We ran GGA-PBEsol on Hg2Ga [P-62m, No. 189] and found that its atomic volume is 22.1 Å³/atom.

When Ni3PdSi4 [Pm, No. 6] is calculated with GFN1-xTB (tight binding) (remark: doubtful: it relaxed to a cell whose proportions differ from the given one's by over 8%), the atomic volume is 14.4 Å³/atom.

We ran GGA-PBEsol on SnSi3 [R3m, No. 160] (-0.75% biaxial strain in the (0001) plane) and found that its atomic volume is 23.1 Å³/atom.

When aluminium arsenide (AlAs) is calculated with AM05, the atomic volume is 23.3 Å³/atom. When it is measured, the volume is 22.67 Å³/atom (diffraction).